Calculated properties

HgAu<sub>2</sub>SiS<sub>2</sub>Se<sub>2</sub> [Fmm2, No. 42], constrained to the Ag<sub>2</sub>HgSiS<sub>2</sub>Se<sub>2</sub> lattice by HISS+SOC → calculated E<sub>gap</sub> 0.8 eV
intermetallic Hf<sub>2</sub>Ni<sub>2</sub>Sn [Cmmm, No. 65] by DFT (PBEsol) → calculated E<sub>gap</sub> 0.0 eV
intermetallic CdNbPt<sub>2</sub> [P4/mmm, No. 123] by DFT (r2SCAN) → calculated E<sub>gap</sub> 0.0 eV
TiNiSi4 [P4/mmm], +0.8% biaxial strain in the (100) plane by r2SCAN+rVV10 → calculated E<sub>gap</sub> 0.0 eV
InGaAl2N4 [P-42m], +2% biaxial strain in the (001) plane by TASK → calculated E<sub>gap</sub> 3.0 eV
zircon-type LuVO4 [I41/amd] by DFT (PBEsol) → calculated E<sub>gap</sub> 2.9 eV; vs lab value: band gap 3.76 eV (optical absorption)
BAl5N4P2 [P3m1] by MS1 → calculated E<sub>gap</sub> 0.0 eV
Au3Ag [Cmmm] by MS-PBEl → calculated E<sub>gap</sub> 0.0 eV